Calculated properties

compound & space group & system & measured & method & remark & result \\
\hline
Ba$_2$SrWO$_6$ & #12 & substitutional fluorine impurity at the oxygen site, Wyckoff position 4i (0.28, 0, 0.21), at the chemical potential limit that most favours the defect & - & r²SCAN with HSE06 band edges & further charges may be stable & formation energy with the Fermi level at midgap -0.73 eV \\
Cd$_2$ZnO$_3$ & #44 & substitutional aluminum impurity at the zinc site, Δμ at the growth limit of lowest defect ΔH$_f$ & - & r²SCAN with HSE06 band edges & further charges may be stable; Its formation energy is below zero at every Fermi level, so either the crystal takes up this defect in bulk, or a competing phase that would limit it isn't listed & formation energy with the Fermi level at midgap -1.45 eV \\
Y$_3$BiO$_7$ & #2 & substitutional chlorine impurity at the oxygen site, Wyckoff 2i, x = 0.07, y = 0.65, z = 0.62, at equilibrium with the decomposition phases & - & r²SCAN with HSE06 band edges & further charges may be stable & defect formation energy at the valence band maximum (q = +1) 0.94 eV; defect formation energy at the valence band maximum (q = 0) 2.82 eV; defect formation energy at the valence band maximum (q = -1) 4.62 eV \\
α-Al$_2$O$_3$ & #167 & substitutional silicon impurity at the aluminum site paired with a substitutional zirconium impurity at the aluminum site & - & r2SCAN & some electrons of Si_Al–Zr_Al(-3) may be the host's own & (2−/3−) charge transition level above the VBM 6.81 eV \\
rhombohedral LaAlO$_3$ & #167 & oxygen vacancy & - & HSE06 & further charges may be stable & luminescence band width at room temperature for capture of a hole by the defect with charge +1 0.70 eV \\
L10 FePt & #123 & - & ordered moment 2.8 μB (for Fe, by neutron diffraction, on a bulk sample) & r2SCAN & - & iron site moment 3.29 Bohr magnetons; platinum site moment 0.40 Bohr magnetons \\
Hf$_3$Te$_2$ & #139 & dilute Si solute & - & r²SCAN+rVV10 & it replaces Te & solution energy at the solubility limit 2.33 eV; misfit volume ΔV -3.2 Å³ per solute atom \\
Hg2CdSe2S & Cmc21 & (110) surface, ending in HgCdSeS over Hg2Se2 & - & r²SCAN+rVV10 & - & E$_{surf}$ 0.37 J m⁻² \\
Cd$_2$GeP$_4$ & #62 & substitutional silicon impurity at the phosphorus site, 4c site (0.1, 0.25, 0.42), most favorable growth conditions for this defect & - & r²SCAN with HSE06 band edges & - & defect formation energy at the valence band maximum (q = 0) 1.55 eV; defect formation energy at the valence band maximum (q = -1) 1.59 eV \\
ZrCo4Zn & F-43m & (111) surface, ending in half a plane of Zn over Co & - & r2SCAN & - & E$_{vac}$ − E$_F$ 4.24 eV \\
BaSe$_2$O$_5$ (011) & #14 & terminated by half a layer of O, with Se, O, O, Se, half a layer of O and O beneath, from the bulk band edges & - & r2SCAN & - & ionization energy 6.85 eV \\
tetragonal PbTiO3 & P4mm & Nb on Ti's site & - & DD-RSH-CAM & further charges may be stable & no-phonon line energy for hole trapping by the defect in charge state 0 2.75 eV; lattice reorganization energy λ (h⁺ capture, initial q = 0) 0.91 eV; mean phonon energy ħω for hole capture at q = 0 86 meV; Huang–Rhys factor (lower bound) for hole capture in the 0 charge state 10.7; classical barrier for nonradiative hole capture in charge state 0 0.92 eV; luminescence band maximum for radiative capture of a hole by the defect with charge 0 1.83 eV \\
YbMn$_2$Si$_2$ & #139 & - & - & r2SCAN & - & electronic density of states N(E$_F$) with SO coupling 0.90 per eV per atom \\
chalcopyrite BeGeP$_2$ & - & hydrogen at an interstitial site & - & r²SCAN with HSE06 band edges & - & luminescence band width at room temperature for capture of a hole by the defect with charge -1 0.38 eV \\
Sr$_2$B$_2$O$_5$ (211) & #14 & terminated by 2 O, with 2 O and Sr$_2$B$_2$O$_2$ beneath & - & r2SCAN & - & E$_{surf}$ 0.58 J m⁻² \\
Zr$_2$Te$_3$ (2$\bar{1}$$\bar{1}$3) & #148 & terminated by 2 Te, with Zr$_3$Te$_2$ beneath & - & r²SCAN+rVV10 & - & E$_{vac}$ − E$_F$ 4.44 eV \\